crystal & symmetry & system & method & remark & calculated smallest direct gap [eV] & measured \\
\hline
Cs$_{2}$Zn$_{3}$N$_{2}$Se & P6/mmm & - & HSE06@PBE & - & 0.988 & - \\
Nb2O5 & I4/mmm & - & GW (G₀W₀@PBEsol) & - & 2.291 & Nb2O5 (orthorhombic, Pbam): band gap 3.5 eV \\
MgZn$_{2}$O$_{3}$ & Cmc2$_{1}$ & [010] axis strained uniaxially by +0.8% & GLLB-SC & - & 3.250 & MgZn2O3 (alloy, P63mc): band gap 3.99 eV (film, optical transmission) \\
alpha-CsPbI3 & Pm-3m & at 4 GPa & GW (G₀W₀@PBE) & - & 1.316 & - \\
YAl$_{2}$N$_{3}$ & P$\bar{3}$m1 & in the InAl$_{2}$N$_{3}$ lattice & HSE & doubtful: the step to a band edge, which was taken from another method's bands, may not hold here & 1.305 & - \\
cubic SrF2 & Fm-3m & +0.5% biaxial strain in the (001) plane & GGA-PBE & - & 6.881 & - \\
In$_{2}$GaAlO$_{6}$ & R3 & - & HSE06@PBE & - & 3.607 & - \\
spinel silicon nitride & - & - & PBE+D3(BJ) & - & 3.436 & band gap 4.8 eV (c (cubic)) \\